DFT results

The (001) surface of γ-MnO2 (space group C2/m) (10.5 Å film) was studied in HSE06 (remark: not the ground state), where its largest local magnetic moment (spin contribution) equals 2.772 μB.
A (100)-oriented surface of Cl6 Cs2 Cu1 Mn1 (space group I4/mmm) (7.2 Å thick) was studied in HSE06, where its largest local magnetic moment (spin contribution) equals 4.072 μB.
Nd1 O2 (space group C2/m) was studied in PBEsol, where its largest local magnetic moment (spin contribution) equals 2.872 μB.
Within r2SCAN, the (110) surface of In2MnZr2Se6 (space group C2/m) (10.9 Å film) is found to have a largest local magnetic moment (spin contribution) of 4.423 μB.
Substitutional Ru on the Hf site (Ru_Hf) in Ge1 Hf1 O4 (space group I41/a) (with 25% ruthenium) was studied in r2SCAN (remark: doubtful: differences from other cells or methods may come from unequal k-meshes, smearings or other settings), where its largest local magnetic moment (spin contribution) equals 1.345 μB.
Within HSE06, Co3 La4 Ni1 O10 (space group P-1) is found to have a largest local magnetic moment (spin contribution) of 2.615 μB.
Within PBEsol, a (100)-oriented surface of Ca1 Mn1 O1 S1 (space group Cmc21) (9.4 Å thick) (remark: not the ground state) is found to have a largest local magnetic moment (spin contribution) of 3.903 μB.
Within HSE06, a neutral In vacancy defect (Vac_In) in L21 CeCu2In (32-atom host supercell) is found to have a largest local magnetic moment (spin contribution) of 0.970 μB.
Within BEEF-vdW, Gd4 O9 Sr3 (space group R3) is found to have a largest local magnetic moment (spin contribution) of 6.765 μB.
In experiments on Mn1 O4 S1 (Cmcm), the ordered moment is 4.8 μB (for Mn, at 4.2 K, by neutron diffraction, on a polycrystal). Mn1 O4 S1 (space group Cmcm) was studied in PBEsol0, where its largest local magnetic moment (spin contribution) equals 4.616 μB.
Sb substituting for Mg in Mg6TiO8 (space group Fm-3m) (1 in 24) was studied in MS-B86bl, where its largest local magnetic moment (spin contribution) equals 0.365 μB.
Ag2MnF6 (space group C2/m) was studied in optPBE-vdW, where its largest local magnetic moment (spin contribution) equals 2.749 μB.
A (10-11)-oriented surface of F6 Mn2 Sr1 (space group P-31m) (10.5 Å thick) was studied in HSE06 (remark: doubtful: the result may have an error that comes from the set-up or the analysis), where its largest local magnetic moment (spin contribution) equals 4.452 μB.
A neutral As-on-B antisite (As_B) (site 2 of 4) in As3 B4 Ga2 Sb3 (space group P3m1) (36-atom host supercell) was studied in HSE06, where its largest local magnetic moment (spin contribution) equals 0.000 μB.
Within HSE06, Rb2OsF6 (space group Fm-3m) is found to have a largest local magnetic moment (spin contribution) of 1.681 μB.
Eu1 H6 Mg2 (space group P4/mmm) was studied in r2SCAN, where its largest local magnetic moment (spin contribution) equals 6.780 μB.
GdAlH6 (space group R-3m) was studied in SCAN+rVV10, where its largest local magnetic moment (spin contribution) equals 6.836 μB.
Within HSE06, a (10-10)-oriented surface of Co1 O6 Pt2 (space group P-31m) (13.2 Å thick) is found to have a largest local magnetic moment (spin contribution) of 3.121 μB.
A (100)-oriented surface of Na1 Ni1 O2 (space group Pmmn) (4.2 Å thick) was studied in HSE12, where its largest local magnetic moment (spin contribution) equals 1.664 μB.
Within TM, Mo3 Se1 Te7 V1 (space group P3m1) (remark: doubtful: the moment doesn't fit the electron count, so bands are partly filled on this k-mesh) is found to have a largest local magnetic moment (spin contribution) of 0.944 μB.
Substitutional W on the Sr site (W_Sr) in antiferrodistortive SrTiO3 (1 out of 8) was studied in r2SCAN (remark: doubtful: differences from other cells or methods may come from unequal k-meshes, smearings or other settings), where its largest local magnetic moment (spin contribution) equals 1.482 μB.
Within r²SCAN+rVV10, a (100)-oriented surface of Ba1 Co1 O8 Te2 (space group C2/m) (8.4 Å thick) is found to have a largest local magnetic moment (spin contribution) of 1.921 μB.
Substitutional Ir on the Li site (Ir_Li) in lithium niobite (LiNbO2) (with 25% iridium) was studied in revTPSS (remark: doubtful), where its largest local magnetic moment (spin contribution) equals 1.660 μB.
Experimentally, unstrained Mn1 O1 (NaCl type, rhombohedrally distorted, R-3m) has an ordered moment of 4.7 μB (for Mn). Within AM05+U, Mn1 O1 (space group R-3m) (with -3.6% equibiaxial strain applied parallel to (0001)) is found to have a largest local magnetic moment (spin contribution) of 4.583 μB.